Calculated properties

[PET-OMat-S (machine-learned potential)] K2Na2ZrS3Se (space group Cm): VRH shear modulus G = 5.61 GPa, aggregate Young's modulus Y (VRH) = 15.01 GPa, ν (Hill average) = 0.339, longitudinal sound speed in the polycrystalline material = 3.393 km s⁻¹, polycrystalline transverse sound velocity = 1.675 km s⁻¹, θD from elastic constants = 169.4 K
[DFT-r2SCAN] CdAlInS₄ (space group I-4): formation energy from the elements = -0.90 eV atom⁻¹
[rVV10] HfSnS3Te (space group P3m1): mean density of states in a window of roughly ±0.2 eV centred on EF = 0.374 states/eV per atom, VRH shear modulus G = 13.34 GPa, aggregate Young's modulus Y (VRH) = 35.33 GPa, second-order elastic constant C11 = 92.00 GPa, second-order elastic constant C12 = 32.80 GPa, second-order elastic constant C13 = 14.41 GPa
[optB88-vdW] Sr₆Te₃S₂Se (space group C2): hole effective mass (harmonic mean over directions) = 0.398 m₀
[DFT-HSE06] ZnPbF₆ (space group R-3), uniaxial strain ε = +3% along [1-100]: calculated direct band gap = 4.113 eV, energy relative to the unstrained structure = 1.102 meV/atom, longitudinal stress in uniaxial tension (+) or compression (−) = 0.785 GPa
[sX-LDA] MgCd4Te5 (space group I-4m2): calculated band-gap energy = 1.43 eV
[PET-OMat-S (machine-learned potential)] Ba₂Pt₂Zn (space group Immm): softest optical mode frequency at q = 0 (negative if unstable) = 64.62 cm^-1
[TM] rhombohedral BiAlO3 (space group R3c), +2.4% biaxial strain in the (11-20) plane: calculated band-gap energy = 2.70 eV
[DFT-PBEsol] MgSbTe₂Br (space group C2/m): electron band mass = 0.21 m₀
[DFT-r2SCAN] CuCd₂GaTe₄ (space group I-4): formation energy from the elements = -0.44 eV atom⁻¹
[DFT-r2SCAN] LuScAu₂O₆ (space group P2/m), in the ScGaAu₂O₆ lattice: average nearest-neighbor distance = 1.980 Å, avg. NN distance at the Lu site (4 neighbors) = 2.072 Å
[DFT-HSE06] Sr3BeN2O (space group P4/mmm): calculated band-gap energy = 1.96 eV
[DFT-HSE06] Y₂VPt₃ (space group R-3m): mean density of states in a window of roughly ±0.2 eV centred on EF = 0.380 states/eV per atom, spin polarization near the Fermi level = 37.05 %, max. atomic spin moment ms = 2.382 Bohr magnetons
[DFT-PBEsol] fluorite-type PtGa₂ (space group Fm-3m): atomic volume = 17.3 Å³ per atom; vs observed: volume 17.21 Å³/atom (diffraction)
[DFT-r2SCAN] ScNbMoGa (space group P4mm), (110)-plane biaxial strain: -0.5%: unit-cell parameter a = 3.343 Å, length of lattice vector c = 6.254 Å, crystallographic density Dx = 7.211 g/cm^3, average nearest-neighbor distance = 2.781 Å, shortest Mo–X distance (X in the first shell) = 2.710 Å, largest Mo–ligand distance in the first coordination shell = 2.913 Å
[DFT-r2SCAN] Pb6S5Se (space group C2/m): calculated band-gap energy = 0.69 eV
[DFT (LDA)] GeNbSi₂C₃Sn (space group Cm) (remark: doubtful: it includes the strain energy of another functional's geometry): formation energy from the elements = 0.40 eV atom⁻¹
[DFT-r2SCAN] ordered MgSiP₀.₅Sb₀.₅As (space group C2), +3% (001) biaxial strain, out-of-plane dimension fixed (remark: without LO-TO splitting): highest Γ-point phonon frequency = 406 cm^-1
[DFT-PBEsol] Ti2TaSb (space group P4/mmm): atomic volume = 17.5 Å³ per atom
[rVV10] NiMoO3 (space group R-3), +2% biaxial strain in the (0001) plane: magnetization M = 0.20 μ_B/atom
[DFT-PBEsol] Ba₂GaSbO₆ (space group Fm-3m): K0 = 154 GPa
[DFT-r2SCAN] ZrCoSi₂ (space group R-3m): mean density of states in a window of roughly ±0.2 eV centred on EF = 0.530 states/eV per atom, Fermi velocity averaged over the Fermi surface = 4.412 10⁵ m/s, intraband plasma frequency ωp (isotropic average) = 4.579 eV, in-plane Drude plasma frequency = 4.993 eV, c-axis unscreened plasma energy = 3.612 eV, (ρλ)_avg over directions = 11.25 10⁻¹⁶ Ω m²
[optB86b-vdW] MgV₂O₆ (space group C2/m), (001)-plane biaxial strain: -1.6% (remark: doubtful: this method may have relaxed the cell to another structure than the given one): calculated direct band gap = 2.801 eV
[DFT-PBEsol] Cs₂HgSe (space group Fm-3m): ν (Hill average) = 0.284, longitudinal sound speed in the polycrystalline material = 2.133 km s⁻¹, polycrystalline transverse sound velocity = 1.172 km s⁻¹, θD from elastic constants = 116.2 K